Compound, Space group, Method, Calculated electronic band gap [eV], measured
triclinic Cu₃Nb₂O₈ (copper niobium oxide), "P1̄, No. 2", r²SCAN+U, 1.82, "Cu3Nb2O8 (P-1): band gap 2.5 eV (film, 145 nm, 295 K, UV-vis absorption edge)"